- Heusler CrFe2Si: PBEsol density 7.548 g/cm³, mean distance to the nearest neighbour 2.393 Å, lattice constant a 5.526 Å, mean distance from the Cr site to its 8 nearest neighbours 2.393 Å [experiment: a = 5.679 Å (X-ray diffraction)]
- Al3Hf2C2N3 (space group No. 44): LAK electron effective mass 0.39 m_e
- LaCu3Pt2 (space group No. 191), +1.6% uniaxial strain along [1-100]: r2SCAN lattice constant a 5.299 Å, lattice constant c 4.230 Å, density 11.76 g/cm³, mean distance to the nearest neighbour 2.673 Å, shortest distance from Pt to its first shell of neighbours 2.601 Å, longest distance from Pt to its first shell of neighbours 2.613 Å
- EuFe2PAs (space group No. 107): SevenNet-0 (machine-learned potential) elastic constant C44 20.21 GPa
- Hg5SeTe4 (space group No. 139): revTPSS (remark: doubtful: it includes the strain energy of another functional's geometry) formation energy 0.0 eV/atom
- Zn4SnSiO8 (space group No. 82): PBE electron effective mass 0.27 m_e
- HfZr2Nb2N5 (space group No. 160): PBE lowest optical phonon at the zone centre (negative if imaginary) 92.81 cm⁻¹
- LiFe6Ga4 (space group R-3m), -3% biaxial strain in the (0001) plane: PW91 magnetic moment 1.0 μB/atom
- WMoS3Te (space group Imm2), -1.5% biaxial strain in the (010) plane: PBE+D3(BJ) energy relative to the unstrained cell 7.059 meV/atom, mean in-plane stress, positive in tension -3.876 GPa
- Ga2AlP2As (space group No. 156), at 2 GPa: AM05 theoretical band gap 1.5 eV
- CuNdO2 (space group No. 141): PBE volume 15 Å³/atom [experiment: CuNdO2 (R-3m): volume = 16.99 Å³/atom (diffraction)]
- InTe (space group No. 12): PBE+D3(BJ) lattice constant a 12.38 Å, lattice constant b 4.456 Å, lattice constant c 4.714 Å, density 6.593 g/cm³, mean distance to the nearest neighbour 2.880 Å, β of the conventional cell 110.1 ° [experiment: InTe (I4/mcm): density = 6.29 g/cm³ (298 K)]